Computed values

PdAu (P-3m1) by PBEsol => atomic volume 15.8 A^3/atom
Cd3ZnSTe3 (Amm2) by LDA => atomic volume 29.5 A^3/atom
Li3SbS4 (P-43m), -0.5% biaxial strain in the (001) plane by PBEsol => atomic volume 21.1 A^3/atom
BGe2P (I-42d) by PBEsol => atomic volume 16.6 A^3/atom
MgAg6Al (P-6m2) by PBEsol => atomic volume 16.5 A^3/atom
VReP2 (P-3m1) by SevenNet-l3i5 (machine-learned potential) => atomic volume 13.4 A^3/atom
Cu7Si (Fm-3m) by vdW-DF3-opt1 => atomic volume 11.4 A^3/atom
Al4ZnGa (P4/mmm) by rev-vdW-DF2 => atomic volume 16.4 A^3/atom
Sr2Cu2HfSe5 (C2/m) by r²SCAN => atomic volume 23.4 A^3/atom
ZrTe2S6 (C2/m) by HSE06+D3(BJ) => atomic volume 23.0 A^3/atom
CuAg2C3N3S3 (Cm), +2.4% biaxial strain in the (001) plane by PBEsol => atomic volume 20.5 A^3/atom
HfSe2 (R-3m), +1.5% biaxial strain in the (0001) plane by rev-vdW-DF2 => atomic volume 26.4 A^3/atom
SbF3 (Ama2), at 0.5 GPa by HSE06+D3 => atomic volume 16.1 A^3/atom [experimental value: SbF3 (Ama2) at ambient pressure: volume = 16.76 Å³/atom (diffraction)]
ZrNbGe2Sb2 (P4mm), -3% biaxial strain in the (001) plane by mBEEF => atomic volume 18.9 A^3/atom
Si6GeC5 (P31m) by r²SCAN => atomic volume 11.8 A^3/atom
ordered Ge0.625Si0.375 (Cm), +2% biaxial strain in the (010) plane by Tersoff (force field) => atomic volume 22.2 A^3/atom
MgBeO2 (Cm) by r²SCAN => atomic volume 9.2 A^3/atom
MoCo2 (Immm) by PET-OMat-S (machine-learned potential) => atomic volume 12.1 A^3/atom
Zn2CdGe3As6 (C2) by HSEsol => atomic volume 22.9 A^3/atom
YCuOS (P4/nmm), at 5 GPa by HSE06 => atomic volume 14.5 A^3/atom
RuPt5 (C2/m) by PBEsol => atomic volume 14.7 A^3/atom
ScInZr2B4 (Cmmm) by HISS => atomic volume 14.6 A^3/atom
LiAgO2 (C2/c) by HSE06 => atomic volume 11.9 A^3/atom
SrGeP (P4/nmm) by r²SCAN => atomic volume 26.3 A^3/atom
Y2ZnAl (Immm) by SevenNet-l3i5 (machine-learned potential) => atomic volume 23.4 A^3/atom
MnNiCu2 (I4/mmm) by HSE06 => atomic volume 12.7 A^3/atom
ZnLa2N2 (I4/mmm) by WC => atomic volume 17.7 A^3/atom
Rb2NaInI4 (P2/m) by PET-OMat-S (machine-learned potential) => atomic volume 45.9 A^3/atom
Na4CaSb2 (R-3m) by PBEsol => atomic volume 28.0 A^3/atom
Li2MgHgN2 (R3m) by PET-OMat-S (machine-learned potential) => atomic volume 12.1 A^3/atom
Ca2SnSe4 (Pbam) by HSE06 => atomic volume 26.2 A^3/atom
Mg3HfZr5 (Cm) by r²SCAN => atomic volume 23.4 A^3/atom